With PBE+D3(BJ), we obtain for a sheet of SnSTe (space group Pm) (1 layer) a formation energy of -0.22 eV per atom.

Calculations on an ultrathin sheet of Hf3 Se5 Te1 (space group R3, no. 146) (1 monolayer) with DFT (LDA) (remark: doubtful: it includes the strain energy of another functional's geometry) yield a formation energy of -1.19 eV per atom.

As measured, Si3N4 (P63/m) has a formation enthalpy of -828 kJ/mol, or -1.226 eV/atom (powder, 298.15 K, fluorine combustion calorimetry). With PET-MAD-S 1.6 (machine-learned potential), we obtain for beta-Si3N4 a formation energy of -1.30 eV per atom.

Calculations on Al3GaSb2Bi2 (space group C2) with DFT (PBE) yield a formation energy of -0.05 eV per atom.

Calculations on S5 Se3 Sn4 (space group Pm, no. 6) with PBE+D3(BJ) yield a formation energy of -0.46 eV per atom.

With PET-OMAD-S (machine-learned potential), we obtain for an ultrathin sheet of Nb2 Pd1 S6 a formation energy of -0.89 eV per atom.

Experimentally, Hf1 O4 Si1 (I41/amd) has a formation enthalpy of -2050 kJ/mol, or -3.542 eV/atom (powder, 298 K, drop solution calorimetry). Calculations on Hf1 O4 Si1 (space group Cmmm, no. 65) with revPBE (remark: doubtful: it includes the strain energy of another functional's geometry) yield a formation energy of -2.73 eV per atom.

With DFT (PBE), we obtain for O4 Si1 Sn1 (space group P-42_1m, no. 113) a formation energy of -2.02 eV per atom.

With DFT (LDA), we obtain for Al6AsP2Sb3 (space group P31m) (remark: doubtful: it includes the strain energy of another functional's geometry) a formation energy of -0.28 eV per atom.

Calculations on Mo1 W2 (space group P-3m1, no. 164) with DFT (PBE) (remark: doubtful: it includes the strain energy of another functional's geometry) yield a formation energy of 0.02 eV per atom.

Calculations on Ni1 Si4 Ti1 (space group R-3m, no. 166) with DFT (PBEsol) yield a formation energy of -0.42 eV per atom.

Calculations on a sheet of 2H-SnS2 (space group P-3m1) (1 layer) with PBEsol+D3(BJ) yield a formation energy of -0.49 eV per atom.

With DFT (PBEsol), we obtain for IrCo2Ni2Al5 (space group R3m) a formation energy of -0.68 eV per atom.

Calculations on an ultrathin sheet of Bi1 Ge1 Sc1 Te4 (space group R3m, no. 160) (1 monolayer) with DFT (r2SCAN) (remark: doubtful: it includes the strain energy of another functional's geometry) yield a formation energy of -0.57 eV per atom.

Experimentally, SrTiO3 (Pm-3m) has a formation enthalpy of -400.9 kcal/mol (298 K). Calculations on antiferrodistortive SrTiO3 with SevenNet-0 (machine-learned potential) yield a formation energy of -3.18 eV per atom.

With DFT (PBEsol), we obtain for Bi1 Nb1 Te4 (space group Pmn2_1, no. 31) a formation energy of -0.20 eV per atom.

With DFT (PBE), we obtain for As1 Ga1 In1 N1 (space group P3m1, no. 156) (remark: doubtful: it includes the strain energy of another functional's geometry) a formation energy of 0.25 eV per atom.

Calculations on Cd3 S3 Se2 Zn2 (space group Cm, no. 8) with DFT (PBE) yield a formation energy of -0.68 eV per atom.

Calculations on Sn2PbGe8Si3 (space group Cm) with DFT (r2SCAN) (remark: doubtful: it includes the strain energy of another functional's geometry) yield a formation energy of 0.12 eV per atom.

With DFT (PBE), we obtain for N2 Ti1 W2 Zr1 (space group Amm2, no. 38) (remark: doubtful: the cell's symmetry or starting geometry may have kept it from a lower structure) a formation energy of -0.65 eV per atom.

With PET-OMAD-S (machine-learned potential), we obtain for an ultrathin sheet of Re1 S2 Te2 W1 (space group Pm, no. 6) (1 monolayer) (remark: doubtful: it includes the strain energy of another functional's geometry) a formation energy of -0.27 eV per atom.

Experiment gives YSb (Fm-3m) a formation enthalpy of -50 kcal/mol (NaCl type). Calculations on rock-salt YSb with DFT (PBEsol) yield a formation energy of -1.21 eV per atom.

With revPBE+D3(BJ), we obtain for As1 Ga2 In3 Sb4 (space group R3m, no. 160) (remark: doubtful: it includes the strain energy of another functional's geometry) a formation energy of -0.05 eV per atom.

With DFT (r2SCAN), we obtain for Al1 Ga2 N1 P2 (space group Imm2, no. 44) (remark: doubtful: it includes the strain energy of another functional's geometry) a formation energy of -0.52 eV per atom.

Measurements on CoSi2 (Fm-3m) find a formation enthalpy of -24.6 kcal/mol (298 K). With SevenNet-0 (machine-learned potential), we obtain for fluorite-type CoSi2 (space group Fm-3m) a formation energy of -0.48 eV per atom.

With DFT (PBEsol), we obtain for Ba1 Ca1 Hf2 O6 (space group I-42m, no. 121) a formation energy of -3.44 eV per atom.

With DFT (PBE), we obtain for Li4Al3GaO8 (space group C2) a formation energy of -2.57 eV per atom.

Calculations on Mn3Ir (space group P63/mmc) with vdW-DF-cx (remark: doubtful: it includes the strain energy of another functional's geometry) yield a formation energy of -0.21 eV per atom.

Calculations on an ultrathin sheet of S1 Se1 Zr1 (space group Cm, no. 8) (1 monolayer) with DFT (r2SCAN) (remark: doubtful: it includes the strain energy of another functional's geometry) yield a formation energy of -1.68 eV per atom.

Calculations on W2MoPtTe8 (space group Pm) with DFT (LDA) (remark: doubtful: it includes the strain energy of another functional's geometry) yield a formation energy of -0.08 eV per atom.

With AM05, we obtain for Al1 As1 Ge1 Se1 (space group P4/mmm, no. 123) (remark: doubtful: it includes the strain energy of another functional's geometry) a formation energy of -0.20 eV per atom.

With SevenNet-l3i5 (machine-learned potential), we obtain for Co1 Ni2 S2 Sn2 (space group C2/m, no. 12) a formation energy of -0.38 eV per atom.